DFT results

1. cubic PbMg₂ (No. 225): RPBE computed Eg 0.00 eV
2. PbSnO3 (P4mm), on the lattice of PbTiO3: rev-vdW-DF2 average nearest-neighbor distance 2.095 Å, average Sn-site bond length (first coordination sphere) 1.982 Å
3. trigonal Zn₃MgS₂Se₂ (No. 156): r²SCAN computed Eg 2.11 eV
4. beta-H₂CdO₂, +1% (0001) biaxial strain: r²SCAN+D3(BJ) V/N 9.9 Å³ per atom [experiment: unstrained H2CdO2 (Cm): volume 9.85 Å³/atom (diffraction)]
5. triclinic TaLuO₄ (No. 1): GGA-PBE E_f -3.14 eV per atom
6. Mg3Se2Te (P63mc): mBJ electron effective mass 0.27 m_e
7. monoclinic Ni₅Co₃Si₈ (No. 6): SevenNet-l3i5 (machine-learned potential) (remark: without LO-TO splitting) highest optical phonon frequency at Γ 410 cm⁻¹
8. cubic TiSi (No. 225): GGA-PBEsol mass density 3.948 g/cm³, average nearest-neighbor distance 2.518 Å, a 5.037 Å, average nearest-neighbor distance at the 6-coordinate Si site 2.518 Å [experiment: TiSi (FeB type, Pnma): density 4.34 g/cm³]
9. tetragonal NiFeN (No. 123), +1.5% (001) biaxial strain: PET-OMat-S (machine-learned potential) V/N 9.9 Å³ per atom
10. trigonal ZnCuO₂ (No. 156): MACE-MPA-0 (machine-learned potential) E_f -1.05 eV per atom
11. La2CuTiS6 (Fm-3m): RPBE (remark: doubtful: it includes the strain energy of another functional's geometry) E_f -1.23 eV per atom
12. BN (F-43m): LDA (VWN) (remark: doubtful: it includes the strain energy of another functional's geometry) energy relative to the P63/mmc phase -63.75 meV atom⁻¹